First-principles data

Formula & Symmetry & System & Theory & Remark & Average volume per atom [Å³/atom] & experiment \\
\hline
Ti2S3 & Immm & - & PBEsol & - & 16.6 & - \\
MoNbS3Se & P3m1 & +0.75% uniaxial strain along [11-20] & HSE06+D3(BJ) & - & 17.9 & - \\
AlMn2Mo & Fm-3m & - & MS2 & doubtful & 14.0 & - \\
ZnAgMg & Imma & - & PBEsol & - & 17.1 & - \\
stannite-type SnHgCu2Se4 & - & - & r2SCAN+SOC & - & 24.6 & volume 24.25 Å³/atom (diffraction) \\
Cd3SeSTe & C222_1 & - & r2SCAN+D4 & - & 29.3 & - \\
CuNi2Ru & P-6m2 & -0.5% biaxial strain in the (11-20) plane & r2SCAN+rVV10 & - & 11.5 & - \\
GaLiBe2Se4 & I-42m & - & HSE06 & - & 19.7 & - \\
MoLiNa2F6 & Fm-3m & - & HSE06 & - & 12.8 & - \\
CuSrPF & P4/nmm & - & PBEsol & - & 16.6 & - \\
Ag2SrSiSSe3 & P1 & - & PBEsol & - & 23.4 & - \\
alpha-quartz germania & - & +3% biaxial strain in the (0001) plane & rigid-ion Morse (force field) & doubtful & 17.3 & unstrained GeO2 (P3221): volume 13.53 Å³/atom (diffraction) \\
RuVAs & F-43m & - & r2SCAN & - & 15.9 & - \\
Hg2Mg2SSe3 & P3m1 & - & r2SCAN+D3(BJ) & - & 26.6 & - \\
BaAg2Sn3 & P6/mmm & - & HSE06 & - & 27.1 & - \\
GaTa2C & R3m & - & MACE-MPA-0 (machine-learned potential) & - & 14.4 & - \\